DFT results

Experiment gives LaRbS2 (R-3m) a band gap of 3.84 eV (doped, band edge in photoluminescence excitation). HSE06 gives LaRbS2 (R-3m, #166) a calculated bandgap energy of 3.31 eV.